{"formula": "F6ScY", "sg": "Fm-3m, #225", "xc": "r²SCAN", "atomic volume [Å3/atom]": 18.4}
{"formula": "F3Y", "sg": "Pm-3m, #221", "experimental value": "F3Y (Pnma): volume 11.95 Å³/atom (diffraction)", "xc": "r²SCAN", "atomic volume [Å3/atom]": 20.6}
{"formula": "La2YGaO6", "sg": "Cmc21", "xc": "r²SCAN", "atomic volume [Å3/atom]": 14.9}
{"formula": "CaCdSe2", "sg": "Pmn2_1, #31", "xc": "r²SCAN", "atomic volume [Å3/atom]": 27.6}
{"formula": "F15NO22S5Zr6", "sg": "P1, #1", "case": "no spin", "xc": "r²SCAN", "atomic volume [Å3/atom]": 17.0}
{"formula": "Au2InSi3Sn2", "sg": "P3m1, #156", "xc": "r²SCAN", "atomic volume [Å3/atom]": 24.2}
{"formula": "O3Pd2Tl", "sg": "R-3m, #166", "xc": "r²SCAN", "atomic volume [Å3/atom]": 15.8}
{"formula": "S5Zr2", "sg": "P2_1/m, #11", "xc": "r²SCAN+rVV10", "atomic volume [Å3/atom]": 20.6}
{"formula": "Cu3SnTe4", "sg": "I-42m, #121", "case": "no spin", "xc": "r²SCAN+rVV10", "atomic volume [Å3/atom]": 27.1}
{"formula": "CO5SbTi", "sg": "Cmce, #64", "xc": "r²SCAN+U+rVV10", "atomic volume [Å3/atom]": 13.8}
{"formula": "PrCu3ScTc3O12", "sg": "R-3", "xc": "r²SCAN+U+rVV10", "atomic volume [Å3/atom]": 10.8}
{"formula": "GeNbO", "sg": "P21/c", "xc": "r²SCAN", "atomic volume [Å3/atom]": 14.3}
{"formula": "CoLiMgMo3N6", "sg": "P-6c2, #188", "xc": "r²SCAN", "atomic volume [Å3/atom]": 9.5}
{"formula": "CeNb2Sb4", "sg": "Pbcm, #57", "xc": "r²SCAN+rVV10", "atomic volume [Å3/atom]": 25.1}
{"formula": "D019 Fe3Sn", "experimental value": "volume 13.98 Å³/atom (diffraction)", "xc": "r²SCAN", "atomic volume [Å3/atom]": 14.2}
{"formula": "C2Ga2Mn3Mo", "sg": "P3m1, #156", "xc": "r²SCAN", "atomic volume [Å3/atom]": 11.8}
{"formula": "AlBiGe", "sg": "P2/m, #10", "xc": "r²SCAN+rVV10", "atomic volume [Å3/atom]": 26.1}
{"formula": "AlSn3Sb3", "sg": "P-3m1", "xc": "r²SCAN+rVV10", "atomic volume [Å3/atom]": 32.9}
{"formula": "GeO2Zr2", "sg": "P2_1/m, #11", "case": "no spin", "xc": "r²SCAN", "atomic volume [Å3/atom]": 14.8}
{"formula": "Ag3Ga2P3", "sg": "C2/m", "xc": "r²SCAN+rVV10", "atomic volume [Å3/atom]": 19.2}
{"formula": "CsEuF7Sc", "sg": "Cmcm, #63", "xc": "r²SCAN+rVV10", "atomic volume [Å3/atom]": 16.6}
{"formula": "LaCo2AlO5", "sg": "P3c1", "xc": "r²SCAN+U", "atomic volume [Å3/atom]": 11.5}
{"formula": "Al3NiO6", "sg": "P1, #1", "xc": "r²SCAN", "atomic volume [Å3/atom]": 8.7}
{"formula": "AsFeOSr", "sg": "Cmc2_1, #36", "xc": "r²SCAN", "atomic volume [Å3/atom]": 20.5}